Simulation summary

## Zn2SSe (P-4m2), P = 3 GPa
Stillinger-Weber (force field) results
cell volume per atom: 20.8 A^3/atom

## Mg2PtPd (Fm-3m), +1% uniaxial strain along [111], other dimensions held
DFT (LDA) results
calculated VBM–CBM gap: 0.00 eV

## TaNbP2 (Imm2), +1% biaxial strain in the (100) plane
WC results
strain energy per atom: 3.287 meV/atom
mean in-plane stress (negative in compression): 3.276 GPa

## CsCl-type LiAu (Pm-3m)
DFT-r2SCAN results
remark: doubtful
cell volume per atom: 14.6 A^3/atom

## Sn2VO4 (P4_2/mbc)
PBE+U results
maximum atom-resolved spin moment: 1.090 Bohr magnetons

## Mo2SeS3, freestanding sheet, uniaxially strained by +2.4% along a shortest lattice vector
DFT-PBEsol results
electron effective mass: 0.45 m_e

## SiGeO4 (Cmmm), uniaxial [001] strain of -1.5%
DFT-PBE results
cell volume per atom: 8.8 A^3/atom

## Co8Ge3Si (Pmm2), in the unit cell of Pd8Ge3Si
DFT-PBEsol results
magnetic moment: 0.71 μB per atom

## TaN (P6_3/mmc)
SCAN results
remark: doubtful
⟨vF⟩: 5.653 10⁵ m/s

## InSb, uniaxial [001] strain of +2%
optB88-vdW results
remark: without LO-TO splitting
maximum zone-center phonon frequency (no LO-TO splitting): 168 cm-1
experimental value: unstrained InSb (zincblende, F-43m): highest zone-centre phonon 179.6 cm⁻¹ (300 K, polarized micro-Raman)

## RhCo (R-3m), +2% uniaxial strain along [11-20]
CHGNet 0.3.0 (machine-learned potential) results
cell volume per atom: 12.8 A^3/atom

## Au3Bi2Sn (C2/m)
DFT-PBEsol results
remark: doubtful
c-axis lattice parameter: 5.712 Å

## Ba2FeNbO6 (P4/mmm), +1% equibiaxial strain in (001)
DFT-PBEsol results
N(E) within ~0.2 eV of EF: 0.264 states/eV per atom
spin polarisation near the Fermi level: -40.63 %
maximum atom-resolved spin moment: 3.364 Bohr magnetons
strain energy per atom: 2.292 meV/atom
mean in-plane stress (negative in compression): 2.922 GPa

## MnSiN2 (Pna2_1), magnetic moments reversed on every other (001) plane
DFT-r2SCAN results
maximum atom-resolved spin moment: 3.933 Bohr magnetons
total energy relative to the ferromagnetically initialized calculation: -136.6 meV per Mn atom

## Ni3Si (Pm-3m), +1.2% equibiaxial strain in (111)
GFN1-xTB (tight binding) results
remark: without LO-TO splitting
maximum zone-center phonon frequency (no LO-TO splitting): 157 cm-1

## MnFe4Pt2Co3 (Pm)
DFT-PBE results
average distance from the Co site to its 12 nearest neighbors: 2.606 Å

## AuInO2 (P63/mmc), +1.2% uniaxial strain along [11-20]
PET-OMat-S (machine-learned potential) results
cell volume per atom: 15.5 A^3/atom

## GaAlAsSb (Pmm2), in the unit cell of GaAlPSb
DFT-HSE06 results
calculated VBM–CBM gap: 0.97 eV

## Li13Ge5 (P-3m1)
DFT (LDA) results
formation energy: -0.43 eV/atom

## HfTe2 (P-3m1)
DFT (LDA) results
cell volume per atom: 27.4 A^3/atom

## GaIn2BP4 (Pm), +1.5% shear strain between [010] and [001]
HSE06@PBE results
calculated Eg (direct): 0.811 eV

## Si5Ge3Sn2 (R3m), -1.5% equibiaxial strain in (0001)
DFT-PBEsol results
N(E) within ~0.2 eV of EF: 0.083 states/eV per atom

## Nb2S5 (I4/mmm)
SevenNet-l3i5 (machine-learned potential) results
modulus of rigidity (Hill average): 8.61 GPa
E_VRH: 24.49 GPa
elastic modulus C11: 61.04 GPa
elastic modulus C12: 59.23 GPa
elastic modulus C13: 39.70 GPa
elastic modulus C33: 74.82 GPa

## Mn3S2Te (P3m1), in the unit cell of Cd3S2Te
DFT-PBE results
maximum atom-resolved spin moment: 4.411 Bohr magnetons

## TiW3C2 (P63/mmc), on the lattice of HfW3C2
DFT-PBEsol results
⟨dNN⟩: 2.280 Å
average distance from the Ti site to its 12 nearest neighbors: 3.011 Å

## Al3InAs4 (P-43m), under uniaxial strain of +1% in the [110] direction, other dimensions fixed
GW (G0W0 from PBE) results
calculated Eg (direct): 1.761 eV

## Bi2Te3, freestanding sheet
DFT-PBEsol results
electron affinity χ: 4.47 eV

## Hf4Se3S5, freestanding sheet, isotropic in-plane strain of -2.4%
SevenNet-0 (machine-learned potential) results
strain energy per atom: 10.90 meV/atom
average in-plane stress (tensile positive): -1.915 N/m

## NaNbOH3 (P-1), P = 9 GPa
DFT-PBEsol results
calculated VBM–CBM gap: 0.00 eV

## Cd4SSeTe2 (Cm)
PET-MAD-S 1.6 (machine-learned potential) results
cell volume per atom: 31.0 A^3/atom

## MgSnS2 (P4mm)
optB86b-vdW results
remark: doubtful: it includes the strain energy of another functional's geometry
formation energy: -0.82 eV/atom

## MnNiSSe, freestanding sheet
DFT (LDA) results
remark: doubtful
work function φ: 4.12 eV